Calculated properties

PbGaI5 (P4/n)
functional: r2SCAN+rVV10, averaged at 300 K
⟨m_h*⟩: 0.44 mₑ

YSiH (Cmcm)
functional: r2SCAN
ρ_calc: 4.35 g/cc
decomposition energy (negative if stable): -42 meV atom⁻¹
cohesive energy (E_coh): 4.49 eV per atom
density of states at the Fermi level: 0.13 per eV per atom

RbAlSiTe4 (I222)
functional: r2SCAN+rVV10
calculated minimum vertical gap between the valence and conduction bands: 1.28 eV

CdSbSe2I (C2/m)
functional: r2SCAN
magnetic moment per atom: 0.00 μB per atom

Ba2Ta2O7 (Cmcm)
functional: a symmetry test for piezoelectricity
highest thin-film figure of merit for energy harvesting (e31,f²/ε): 0.0 GPa
hydrostatic piezoelectric charge coefficient: 0.0 pC/N
highest piezoelectric charge constant in shear: 0.0 pC/N
k²_max (thickness-shear mode): 0.0 %

Mg5Al4Pb3C4 (R-3m), no spin
functional: r2SCAN+rVV10
ρ_calc: 5.68 g/cc
cohesive energy (E_coh): 4.14 eV per atom
density of states at the Fermi level: 0.072 per eV per atom

trirutile zinc tantalate
functional: r2SCAN+D4
formation energy per atom: -2.83 eV per atom

Cs2NbO2N (Pnma)
functional: G₀W₀@r2SCAN, before the exciton
calculated G₀W₀ quasiparticle gap (excitonic effects neglected): 4.31 eV

Ba2Mn2SbAsF2 (P4mm)
functional: HSE06
calculated minimum vertical gap between the valence and conduction bands: 1.46 eV

TlBiF4 (P4/mmm)
functional: r2SCAN
mean atomic volume: 17.6 A^3/atom

gamma-SnF2 (P41212)
functional: r2SCAN
formation energy per atom: -2.40 eV per atom
experiment: SnF2 (C2/c): formation enthalpy = -672.1 kJ/mol (at 298 K, by solution calorimetry)

ThBeGe (P63/mmc)
functional: r2SCAN
ρ_ph(300 K) along the best-conducting direction (r2SCAN): 12.52 μΩ·cm
ρ_max/ρ_min over crystal directions in r2SCAN: 1.31
ρ_ph(77 K) from Ziman's formula with r2SCAN: 1.80 μΩ·cm
phonon-limited (1/ρ)(dρ/dT) at T = 300 K from r2SCAN: 0.39 % per K
r2SCAN Drude scattering time τ at 300 K: 36.4 fs
plasma energy ħω_p (r2SCAN): 3.15 eV

Si3O4NF (Cm)
functional: r2SCAN
bulk elastic modulus: 57 GPa

BaRhPdPt3 (P-6m2)
functional: r2SCAN
spectrally averaged (700–1350 nm) volume-normalised absorption of a small nanosphere in water: 4.1 μm² per μm³
spectrally averaged (400–700 nm) volume-normalised absorption of a small nanosphere in water: 15.6 μm² per μm³

Hg2SiTe4 (I-4)
functional: HSE06
calculated band gap: 1.30 eV

LiCuO (Cmme)
functional: HSE06
calculated band gap: 2.47 eV

BeHfF6 (C2/c)
functional: r2SCAN
magnetic moment per atom: 0.00 μB per atom

SrSnP(110) surface (P4/nmm)
functional: r2SCAN
work function φ: 3.61 eV

Na2Li3Hg2Bi5 (P3m1)
functional: r2SCAN+rVV10
formation energy per atom: -0.27 eV per atom

Cs2PbSe2 (C2/c)
functional: PBE
formation energy per atom: -0.91 eV per atom

BaTi2Nb2O6 (P4/mmm)
functional: r2SCAN+rVV10, for the best-conducting or the mean polarisation
ħω_p of the lowest plasmon (most conductive polarisation or polarisation average): 0.99 eV

LiTlSe (P4/nmm)
functional: LDA
calculated band gap: 0.38 eV

TaVOs (P3m1)
functional: anisotropic Eliashberg theory in PBEsol
anisotropic Eliashberg T_c: 0.0 K

RbLiWO4 (I-4)
functional: r2SCAN
mean atomic volume: 18.6 A^3/atom

BiInTe (R-3m)
functional: r2SCAN with spin-orbit coupling
signed inversion gap at the r2SCAN level (positive if normal, negative if inverted): -0.84 eV

CsNa2Ag3P2 (R-3m)
functional: HSE06
calculated band gap: 1.16 eV

BaPt2Sb2 (C2/m)
functional: r2SCAN
mean atomic volume: 24.4 A^3/atom

LiAuS (Cmme)
functional: vdW-DF-cx
mean atomic volume: 18.8 A^3/atom
experiment: LiAuS (Fddd): volume = 18.69 Å³/atom (153 K, diffraction)

LiZnGa (P3m1)
functional: PBEsol
formation energy per atom: -0.09 eV per atom

barium squarate (I41/a)
functional: r2SCAN
ρ_calc: 3.42 g/cc
decomposition energy (negative if stable): 362 meV atom⁻¹
cohesive energy (E_coh): 6.10 eV per atom

CaBe2P2 (P-3m1)
functional: r2SCAN
average effective mass of the heavier carrier: 0.45 mₑ

TlAs (F-43m)
functional: r2SCAN
mean atomic volume: 30.8 A^3/atom